Simulation summary

Formula; Space group; Case; experiment; Theory; Remark; Result
C24H12B2N4S4; P-1; -; -; DFT-LDA; without LO-TO splitting; ω_max(Γ) 3162 cm^-1
hexagonal Ge1 Ta1; P6_3/mmc; -; -; DFT-LDA; -; mean atomic volume 21.0 Å³/atom
trigonal Co1 F6 Ir1; P-3; -; -; GAM; doubtful: it includes the strain energy of another functional's geometry; energy relative to the R-3 ordering 97.10 meV atom⁻¹
monoclinic La8 Pt2 S3 Se2 Te1; C2/m; -; -; HISS; -; DOS near EF (about ±0.4 eV) 0.498 states/eV per atom
tetragonal Ca3 In2 O5 Se1; P4/mmm; -; -; r²SCAN; -; hole effective mass mh* harmonically averaged over directions 0.935 m₀
ZnV2O4; I41/amd; -; ordered moment 0.65 μB (for V, 1.8 K, neutron powder diffraction); AM05; -; "DOS near EF (about ±0.4 eV) 0.651 states/eV per atom; maximum site-projected spin moment 1.463 μB"
Pb2CaB2Se6; C2/m; -; -; HSE; -; formation energy per atom -0.59 eV/atom
cubic sodium orthoantimonate; P-43n; -; -; MACE-MPA-0 (machine-learned potential); -; "G_VRH 17.73 GPa; Young's modulus (Voigt–Reuss–Hill average) 47.10 GPa; second-order elastic constant C11 97.28 GPa; second-order elastic constant C12 20.08 GPa; second-order elastic constant C44 9.89 GPa; Poisson's ratio (Voigt–Reuss–Hill average) 0.329"
MoPt2S6; C2/m; -; -; PET-OMat-S (machine-learned potential); doubtful: it includes the strain energy of another functional's geometry; formation energy per atom -0.33 eV/atom
orthorhombic ordered Zn3Ga0.5Al0.5; Amm2; -; -; GGA-PBEsol; -; mean atomic volume 14.8 Å³/atom
C4H21NO6; P21/m; at 0.5 GPa; -; r2SCAN+D4; -; conduction-band effective mass 0.86 m₀
high-temperature trivanadium pentoxide; -; at 2.5 gigapascals; -; GGA-PBEsol; -; magnetic moment per atom 0.61 Bohr magnetons per atom
monoclinic Hf1 S1 Se3 Ti1; Pm; applied [010]–[100] shear of +1.5%; -; vdW-DF-C09; -; theoretical electronic band gap 0.00 eV
hexagonal Sn1 Ti2; P6_3/mmc; uniaxial strain ε = +1.5% along [11-20]; unstrained Sn1 Ti2 (P63/mmc): volume 17.81 Å³/atom (diffraction); GGA-PBEsol; -; mean atomic volume 17.8 Å³/atom
hexagonal Ge1 N2 Ti3; P6_3/mmc; (11-20) plane strained biaxially by -2.25%; -; r²SCAN; -; "DOS near EF (about ±0.4 eV) 0.437 states/eV per atom; energy relative to the unstrained structure 16.40 meV atom⁻¹; average in-plane stress (tensile positive) -9.943 GPa"
orthorhombic La3 Li2 Sn2; Immm; (001) plane strained biaxially by -1.2%; -; r²SCAN; -; "lattice constant a 4.586 Å; unit-cell parameter b 4.689 Å; cell length c 19.09 Å; ρ_calc 5.404 g/cc; ⟨dNN⟩ 2.939 Å; minimum first-shell distance around Sn 2.717 Å"
tetragonal Ba1 O6 Sn1 Ti2; P4/mmm; -; -; GGA-PBEsol; -; theoretical electronic band gap 1.40 eV
cubic Al1 Mn1 Mo2; F-43m; -; -; PET-OMat-S (machine-learned potential); "not the ground state; without LO-TO splitting"; ω_max(Γ) 318 cm^-1
orthorhombic Ge3 Pd2 Pt4; Amm2; -; -; PET-OMat-S (machine-learned potential); -; mean atomic volume 15.8 Å³/atom
trigonal Cd5 S1 Te5 Zn1; P3m1; -; -; r²SCAN; -; hole effective mass mh* harmonically averaged over directions 0.270 m₀
monoclinic C5H4F2OS2; C2/c; (100) plane strained biaxially by +1.5%, remaining dimensions unchanged; -; DFT-LDA; -; theoretical electronic band gap 3.30 eV
orthorhombic Mo3 Re1 S8; Imm2; -; -; HSE06+D3(BJ); doubtful: it includes the strain energy of another functional's geometry; formation energy per atom -0.90 eV/atom
triclinic As2 Fe3 O8; P-1; (001) plane strained biaxially by -2%; -; HSE; -; magnetic moment per atom 0.92 Bohr magnetons per atom
HfZr2N2; Immm; -; -; r²SCAN; -; formation energy per atom -1.58 eV/atom